DFT results

crystal & space group & system & lab value & theory & remark & result \\
\hline
scheelite ZrGeO$_{4}$ & - & point defect Co$_{\mathrm{Zr}}$, 10% Co & - & DD-r²SCANH & - & calculated widest gap near the Fermi level 3.391 eV; calculated gap between filled and empty levels 2.644 eV; net spin moment of the cell 5 μB; largest spin moment on one atom 3.424 μB \\
cesium rhenium oxide (Cs$_{3}$ReO$_{5}$) & Cmcm, No. 63 & point defect N$_{\mathrm{O}}$ (site 3 of 3), 1 in 20 & - & HSE06 & - & calculated widest gap near the Fermi level 3.400 eV; calculated gap between filled and empty levels 3.400 eV; net spin moment of the cell 1 μB; largest spin moment on one atom 0.693 μB \\
In$_{2}$Ga$_{2}$P$_{3}$As & Pm, No. 6 & point defect As$_{\mathrm{P}}^{0}$ (site 2 of 6), 32-atom cell & - & r²SCAN+rVV10 & - & calculated widest gap near the Fermi level 0.895 eV; calculated gap between filled and empty levels 0.895 eV \\
Sr2CuSi2O7 & P-421m & N substituting for O (site 1 of 3), 3.57% N & - & HSE06 & - & calculated widest gap near the Fermi level 2.218 eV; calculated gap between filled and empty levels 2.218 eV; net spin moment of the cell 5 μB; largest spin moment on one atom 0.789 μB \\
barium lead hafnium oxide (BaPbHf$_{2}$O$_{6}$) & Amm2, No. 38 & point defect In$_{\mathrm{Pb}}$, 1 in 4 & - & HISS & doubtful & calculated widest gap near the Fermi level 2.110 eV \\
BiSb2GaTe6 & P1 & neutral Sb vacancy (site 1 of 2), 30-atom cell & - & HSE06+D3(BJ) & - & calculated widest gap near the Fermi level 0.669 eV; calculated gap between filled and empty levels 0.000 eV \\
lutetium zirconium oxide (Lu$_{4}$Zr$_{3}$O$_{12}$) & P$\bar{1}$, No. 2 & point defect V$_{\mathrm{Zr}}^{0}$ (site 1 of 2), 38-atom cell & - & HSE06 & doubtful: two programs disagree under PBEsol & calculated widest gap near the Fermi level 2.885 eV; net spin moment of the cell 4 μB; largest spin moment on one atom 0.835 μB \\
BGe$_{5}$N$_{8}$ & Cc, No. 9 & middle pair & - & HISS & doubtful: the moment doesn't fit the electron count, so bands are partly filled on this k-mesh & calculated widest gap near the Fermi level 3.682 eV; calculated gap between filled and empty levels 0.000 eV; net spin moment of the cell 1 μB; largest spin moment on one atom 0.393 μB \\
Ga8PAs7 & Cmm2 & - & - & HSE06 & - & calculated widest gap near the Fermi level 1.532 eV; calculated gap between filled and empty levels 1.532 eV \\
Zn2SSe & Pm & Cl substituting for S (site 1 of 3), 1 in 6 & - & HLE17 & - & calculated widest gap near the Fermi level 2.375 eV; calculated gap between filled and empty levels 0.000 eV \\
In$_{4}$AlP$_{4}$Sb & I$\bar{4}$m2, No. 119 & point defect As$_{\mathrm{P}}$ (next to 4 In), 1 in 12 & - & DD-RSH-CAM+SOC & - & calculated widest gap near the Fermi level 0.735 eV; calculated gap between filled and empty levels 0.735 eV \\
Y2ScInN4 & Pmm2 & neutral In interstitial, 32-atom cell & - & HSE06 & - & calculated widest gap near the Fermi level 1.303 eV; calculated gap between filled and empty levels 0.000 eV \\
tantalum oxide (Ta$_{2}$O$_{5}$) & Cmmm, No. 65 & point defect Pd$_{\mathrm{Ta}}$, 12.5% Pd & undoped Ta2O5 (phase not stated): band gap = 4.0 eV (approximate) & HSE06 & - & calculated widest gap near the Fermi level 1.322 eV; calculated gap between filled and empty levels 0.623 eV; net spin moment of the cell 1 μB; largest spin moment on one atom 0.327 μB \\
indium gallium arsenide (In$_{3}$GaAs$_{4}$) & Amm2, No. 38 & - & In0.75Ga0.25As (alloy, F-43m): band gap = 0.57 eV (12 K, band-to-band photoluminescence peak) & HISS & - & calculated widest gap near the Fermi level 0.924 eV; calculated gap between filled and empty levels 0.924 eV \\
CdZn$_{3}$S$_{3}$Se & Pmm2, No. 25 & point defect Te$_{\mathrm{Se}}$, 1 in 4 & - & PBEsol & - & calculated widest gap near the Fermi level 1.181 eV; calculated gap between filled and empty levels 1.181 eV \\
chalcopyrite ZnSnAs$_{2}$ & - & point defect Zr$_{\mathrm{Sn}}$, 1 in 8 & undoped ZnSnAs2 (I-42d): band gap = 0.7 eV (polycrystal, thermal gap from Arrhenius slope of high-temperature conductivity) & PBEsol & - & calculated widest gap near the Fermi level 0.214 eV; calculated gap between filled and empty levels 0.214 eV \\
InAl$_{5}$PAs$_{5}$ & P3m1, No. 156 & point defect As$_{\mathrm{i}}^{0}$, 48-atom cell & - & HSE06 & - & calculated widest gap near the Fermi level 0.264 eV; calculated gap between filled and empty levels 0.000 eV \\
potassium indium bromide (KInBr$_{3}$) & P$\bar{3}$, No. 147 & point defect Si$_{\mathrm{In}}$ (site 2 of 2), 1 in 8 & - & HSE06 & - & calculated widest gap near the Fermi level 2.025 eV; calculated gap between filled and empty levels 0.741 eV; net spin moment of the cell 1 μB; largest spin moment on one atom 0.256 μB \\
cesium tin oxide (Cs$_{2}$Sn$_{2}$O$_{3}$) & R$\bar{3}$m, No. 166 & - & - & DD-RSH-CAM & - & calculated widest gap near the Fermi level 2.510 eV; calculated gap between filled and empty levels 2.510 eV \\
barium cadmium antimonide (Ba$_{2}$CdSb$_{2}$) & Ibam, No. 72 & point defect V$_{\mathrm{Cd}}^{0}$, 30-atom cell & - & optB88-vdW & - & calculated widest gap near the Fermi level 0.299 eV; calculated gap between filled and empty levels 0.000 eV \\
barium yttrium silver telluride (BaYAgTe$_{3}$) & Cmcm, No. 63 & point defect Bi$_{\mathrm{Te}}$ (3-fold site), 1 in 18 & - & HSE06 & - & calculated widest gap near the Fermi level 1.049 eV; calculated gap between filled and empty levels 0.000 eV \\
wurtzite-derived BeSiN$_{2}$ & - & - & - & HSEsol & - & calculated widest gap near the Fermi level 6.380 eV; calculated gap between filled and empty levels 6.380 eV \\
gallium aluminum arsenide (Ga$_{2}$AlAs$_{3}$) & C2, No. 5 & - & - & r²SCAN & - & calculated widest gap near the Fermi level 1.421 eV; calculated gap between filled and empty levels 1.421 eV \\
rutile TiO$_{2}$ & P4$_{2}$/mnm, No. 136 & point defect Zn$_{\mathrm{Ti}}$, 1 in 8 & undoped TiO2 (rutile, P42/mnm): band gap = 3.05 eV (298 K) & vdW-DF-cx & - & calculated widest gap near the Fermi level 2.067 eV; calculated gap between filled and empty levels 0.000 eV \\
Sn$_{6}$S$_{2}$SeTe$_{3}$ & C2/m, No. 12 & point defect Br$_{\mathrm{Te}}$ (site 2 of 2), 1 in 9 & - & HSE06 & - & calculated widest gap near the Fermi level 0.242 eV; calculated gap between filled and empty levels 0.000 eV \\
HfZr2S6 & R-3 & Nb substituting for Hf, 1 in 4 & - & HSE06+D3(BJ) & - & calculated widest gap near the Fermi level 1.319 eV; calculated gap between filled and empty levels 0.000 eV \\
Zn$_{8}$S$_{5}$Te$_{3}$ & Cm, No. 8 & - & - & PBEsol+D3(BJ) & - & calculated widest gap near the Fermi level 0.960 eV; calculated gap between filled and empty levels 0.960 eV \\
gallium aluminum nitride (Ga$_{5}$AlN$_{6}$) & Pmm2, No. 25 & point defect V$_{\mathrm{Al}}^{0}$, 48-atom cell & - & HSE06 & - & calculated widest gap near the Fermi level 1.066 eV; calculated gap between filled and empty levels 1.065 eV; net spin moment of the cell 3 μB; largest spin moment on one atom 0.584 μB \\
scheelite-type CaMoO4 & I41/a & Te substituting for Ca, 1 in 8 & undoped CaMoO4 (tetragonal scheelite, I41/a): band gap = 4.5 eV (single crystal, optical absorption) & HSE06 & doubtful: a hybrid seldom loses a moment, so this one has probably kept a false state from its start & calculated widest gap near the Fermi level 1.943 eV; calculated gap between filled and empty levels 1.724 eV; net spin moment of the cell 0.000 μB; largest spin moment on one atom 0.509 μB \\
BaCoP$_{2}$O$_{7}$ & P$\bar{1}$, No. 2 & point defect Ge$_{\mathrm{P}}$ (site 1 of 2), 1 in 12 & - & HISS & doubtful & calculated widest gap near the Fermi level 2.729 eV \\
Mg3Cd3S2Se4 & P3m1 & Hg substituting for Cd (next to 3 S and 1 Se), 1 in 12 & - & PBEsol & - & calculated widest gap near the Fermi level 0.940 eV; calculated gap between filled and empty levels 0.940 eV \\
Ga2Al2AsSb3 & Cm & Bi substituting for Sb (site 4 of 6), 1 in 18 & - & HSE06 & - & calculated widest gap near the Fermi level 0.262 eV; calculated gap between filled and empty levels 0.262 eV \\